compound	symmetry	system	theory	remark	result	observed
tetragonal La<sub>4</sub>Pd<sub>2</sub>Zn<sub>2</sub>BC	I4/mmm, #139	[100] axis strained uniaxially by +1.2%	optB88-vdW	-	calculated VBM–CBM gap 0.00 eV	-
hexagonal Nb<sub>4</sub>AuGaC<sub>2</sub>	P-6m2, #187	-	HSE06	doubtful: it includes the strain energy of another functional's geometry	E<sub>f</sub> -0.60 eV per atom	-
hexagonal ZrCu<sub>2</sub>Al	P6<sub>3</sub>/mmc, #194	-	HSE06	-	calculated VBM–CBM gap 0.00 eV	-
tetragonal W<sub>2</sub>Ru<sub>2</sub>CuAl<sub>3</sub>	P4mm, #99	-	LAK	-	near-Fermi-level density of states (DOS, window half-width ≈ 0.2 eV) 0.638 states/eV per atom	-
KNbO3	Amm2	+1.6% biaxial strain in the (010) plane	optB88-vdW	-	calculated smallest valence-to-conduction band gap at the same k-point 2.784 eV	-
cubic NaZnIrH<sub>6</sub>	F-43m, #216	-	RS-DDH	-	calculated smallest valence-to-conduction band gap at the same k-point 5.035 eV	-
SnNb2O6	C2/c	-1.5% biaxial strain in the (001) plane	HSE06	-	calculated VBM–CBM gap 2.47 eV	unstrained SnNb2O6 (C2/c): band gap = 2.4 eV
monoclinic Cd<sub>2</sub>HgSe<sub>3</sub>	Cc, #9	+1.5% (001) biaxial strain	optPBE-vdW	-	strain energy 2.627 meV/atom; avg. in-plane stress (+ = tension) 1.020 GPa	-
In2Al4P3As3	P3m1	-2% biaxial strain in the (0001) plane	HSE06	-	calculated smallest valence-to-conduction band gap at the same k-point 1.645 eV; strain energy 9.906 meV/atom; avg. in-plane stress (+ = tension) -3.480 GPa	-
tetragonal LaRh<sub>2</sub>SiAs	I4mm, #107	-	PET-OMAD-S (machine-learned potential)	-	volume 17.5 A^3/atom	-
monoclinic BaK<sub>2</sub>SnS<sub>2</sub>Se<sub>2</sub>	C2, #5	-	HSE06	-	calculated VBM–CBM gap 3.05 eV	-
Pb4SSeTe2	Pm	-	r2SCAN+rVV10	-	volume 31.9 A^3/atom	-
tetragonal Zr<sub>4</sub>Au	I4/mmm, #139	-	r²SCAN	-	phonon-limited basal-plane resistivity at 300 K 64.12 μΩ cm; phonon-limited resistivity along the c axis at 300 K 90.70 μΩ cm; electron-phonon coupling constant λ 0.714; mean free path of electrons at 300 K 2.949 nm	-
orthorhombic Mg<sub>2</sub>PtO<sub>4</sub>	Pbam, #55	-	MACE-MPA-0 (machine-learned potential)	without LO-TO splitting	ω<sub>max</sub>(Γ) 583 cm⁻¹	-
NaPbSb	F-43m	-	PBEsol	-	volume 33.6 A^3/atom	-
TiIrCoGe	I-4m2	-	RPA@r2SCAN	-	E<sub>f</sub> -0.55 eV per atom	-
tetragonal Li<sub>2</sub>LaGaO<sub>4</sub>	I-42m, #121	-	MACE-MPA-0 (machine-learned potential)	-	arithmetic mean of the Voigt and Reuss shear moduli 46.28 GPa; aggregate Young's modulus Y (VRH) 121.2 GPa; second-order elastic constant C<sub>11</sub> 223.1 GPa; second-order elastic constant C<sub>12</sub> 68.43 GPa; second-order elastic constant C<sub>13</sub> 76.27 GPa; second-order elastic constant C<sub>33</sub> 114.2 GPa	-
monoclinic YScC	P2/m, #10	[010] axis strained uniaxially by +2.4%	HSE06	-	near-Fermi-level density of states (DOS, window half-width ≈ 0.2 eV) 0.432 states/eV per atom; strain energy 5.771 meV/atom; uniaxial stress σ (positive in tension) 3.878 GPa	-
chalcopyrite MgSiAs<sub>2</sub>	-	-	PBEsol0	-	calculated VBM–CBM gap 2.33 eV	optical gap = 1.83 eV (at an unstated temperature)
trigonal RbCdInBr<sub>6</sub>	P312, #149	at the lattice parameters of RbCdInCl<sub>6</sub>	HSE06	-	calculated smallest valence-to-conduction band gap at the same k-point 4.041 eV	-
monoclinic Hg<sub>3</sub>In<sub>3</sub>As<sub>2</sub>PSe<sub>3</sub>	Cm, #8	+4.5% biaxial (010) strain at constant perpendicular cell length	r²SCAN	-	lowest zone-centre optic mode frequency (negative when imaginary) 24.95 cm⁻¹	-
trigonal BaCaZn<sub>2</sub>Ge<sub>2</sub>	P-3m1, #164	-	MACE-MPA-0 (machine-learned potential)	-	E<sub>f</sub> -0.52 eV per atom	-
tetragonal HfTi<sub>2</sub>InB	P4/mmm, #123	-	AM05	-	E<sub>f</sub> -0.40 eV per atom	-
rhombohedral Rb<sub>2</sub>I<sub>2</sub>BrCl<sub>3</sub>	R3m, #160	-	HISS	-	calculated VBM–CBM gap 3.48 eV	-
trigonal SrCa<sub>2</sub>O<sub>3</sub>	P-3m1, #164	-	DSH	-	calculated smallest valence-to-conduction band gap at the same k-point 6.999 eV	-
tetragonal Ti<sub>3</sub>MoRu<sub>2</sub>	P4/mmm, #123	-	r²SCAN	-	ρ<sub>calc</sub> 8.238 g/cm^3; average distance from each atom to its closest neighbor 2.672 angstrom; cell length a 3.078 angstrom; cell parameter along the c axis 9.396 angstrom; average of the 14 shortest interatomic distances from the Ru site 2.847 angstrom	-
tetragonal Y<sub>2</sub>SiMoO<sub>8</sub>	I-4, #82	+2.4% biaxial (001) strain at constant perpendicular cell length	PBEsol	-	static dielectric constant 17.7	-
tetragonal MgScZr	P4/nmm, #129	-	PBEsol	-	ρ(300 K) 40.1 μΩ cm	-
orthorhombic CaO<sub>2</sub>	Immm, #71	-	PBEsol	-	lowest zone-centre optic mode frequency (negative when imaginary) 221.3 cm⁻¹; Tr(κ<sub>L</sub>)/3 at 300 K 10.60 W/mK; isotropic average of the lattice thermal conductivity tensor at 300 K in the absence of isotopic disorder 10.68 W/mK	-
trigonal Cu<sub>2</sub>Sn<sub>3</sub>	P-3m1, #164	-	HSE06	-	near-Fermi-level density of states (DOS, window half-width ≈ 0.2 eV) 0.364 states/eV per atom	-
tetragonal SnSi<sub>6</sub>C	P-42m, #111	+2.4% (001) biaxial strain	SCAN+rVV10	-	strain energy 11.86 meV/atom; avg. in-plane stress (+ = tension) 3.966 GPa	-
tetragonal Zr<sub>2</sub>Nb<sub>2</sub>Zn	I4/mmm, #139	-	PBEsol	-	second-order elastic constant C<sub>33</sub> 163.2 GPa; second-order elastic constant C<sub>44</sub> 46.25 GPa; Drude ħω_p (rms average over x, y and z) 4.679 eV; intraband plasma frequency ω<sub>p</sub> (E ∥ ab) 5.288 eV; intraband plasma frequency ω<sub>p</sub> (E ∥ c) 3.123 eV; directionally averaged resistivity–mean free path product 8.919 10⁻¹⁶ Ω m²	-